First-principles data

Formula & Symmetry & Case & experiment & Method & Result \\
\hline
Mn2O(SO4) & I41/amd & - & - & r2SCAN+U+rVV10 & theoretical energy band gap 2.71 eV \\
monoclinic lithium yttrium bromide LiY3Br4 & P21/m, no. 11 & - & - & r2SCAN+D4 & calculated density 4.61 g/cm^3; energy above the convex hull of competing phases 44 meV/atom \\
tetragonal strontium ruthenium phosphide SrRu2P2 & I4/mmm, no. 139 & - & - & r2SCAN meta-GGA & net magnetic moment μ 0.00 μB per atom \\
ZrBH & P63/mmc & - & - & DFT (PBE) & calculated density 5.88 g/cm^3; energy above the convex hull of competing phases 12 meV/atom; cohesive energy 5.69 eV per atom; DOS at the Fermi level 0.13 per eV per atom \\
CsPuO4 & Pmmm & - & - & r2SCAN meta-GGA & ΔH_f -2.35 eV per atom \\
monoclinic Pd-Ga compound Pd7Ga3 & C2/m, no. 12 & - & - & DFT (PBE) & bulk modulus B 152 GPa \\
rhombohedral thallium lead telluride Tl2PbTe2 & R3m, no. 160 & - & - & HSE06 hybrid DFT & theoretical energy band gap 0.21 eV \\
CsMn2CuSb2 & I4mm & - & - & r2SCAN+rVV10 & ΔH_f -0.28 eV per atom \\
ilmenite-type CoTiO3 & - & double counting: following, kelvin: 600 & - & PBEsol+DMFT at 600 K & smaller of the magnetic-ion shares of the valence and conduction band edge states in DMFT, taken as 0 when no gap exists or a wide band sets it 8 %; average long-lived magnetic moment of the Co atoms from DMFT 2.9 Bohr magnetons \\
NaSrBi & P-62m & - & - & DFT (PBE) & calculated density 5.18 g/cm^3; energy above the convex hull of competing phases -73 meV/atom; cohesive energy 2.49 eV per atom \\
trigonal barium manganese phosphide BaMn2P2 & P-3m1, no. 164 & - & - & r2SCAN meta-GGA & ΔH_f -0.94 eV per atom \\
Ca2HgWO6 & P21/c & - & - & r2SCAN+rVV10 & ΔH_f -2.46 eV per atom \\
MnO2 & Pmmn & - & MnO2 (P42/mnm): volume 9.21 Å³/atom (diffraction) & r2SCAN+rVV10 & V/N 10.1 Å³ per atom \\
monoclinic manganese vanadium oxide MnVO3 & Cc, no. 9 & - & - & r2SCAN meta-GGA & V/N 10.2 Å³ per atom \\
hexagonal Nb-Ir-Be compound NbIrBe & P-62m, no. 189 & - & - & r2SCAN meta-GGA & bulk modulus 246 GPa; G-modulus 125 GPa; modulus of elasticity 322 GPa \\
tetragonal K2PdI2Br4 & I4/mmm, no. 139 & - & - & r2SCAN+rVV10 & calculated density 4.30 g/cm^3; energy above the convex hull of competing phases 33 meV/atom; cohesive energy 2.69 eV per atom \\
Cr2SbAsO6 & P-3 & - & - & HSE06 hybrid DFT & theoretical energy band gap 3.77 eV \\
monoclinic ZrNF & P21/c, no. 14 & - & - & r2SCAN meta-GGA & ΔH_f -2.84 eV per atom \\
orthorhombic barium strontium copper oxide BaSrCu5O8 & Pmmm, no. 47 & - & - & r2SCAN meta-GGA & calculated density 4.99 g/cm^3; energy above the convex hull of competing phases 53 meV/atom; cohesive energy 4.41 eV per atom \\
tetragonal Ta-Mn-Pt-Sn compound TaMnPt2Sn2 & P-4m2, no. 115 & - & - & r2SCAN meta-GGA & net magnetic moment μ 0.67 μB per atom \\
monoclinic sodium calcium tungsten oxide Na3Ca2WO6 & C2/m, no. 12 & - & - & r2SCAN+U & maximum magnetic moment on an individual atom 0.44 Bohr magnetons; J_s 0.00 T; ferromagnetic stabilization energy relative to the lowest competing magnetic order -2 meV per magnetic atom \\
monoclinic Ga(OH)3 & Cc, no. 9 & spin-restricted & - & r2SCAN+rVV10 & theoretical smallest direct gap 4.84 eV \\
ZnTe & P42/mnm & - & - & r2SCAN+rVV10 & net magnetic moment μ 0.00 μB per atom \\
Ba2Bi2NiO6 & Ccc2 & - & - & r2SCAN+U & maximum magnetic moment on an individual atom 1.63 Bohr magnetons; J_s 0.00 T; ferromagnetic stabilization energy relative to the lowest competing magnetic order -65 meV per magnetic atom \\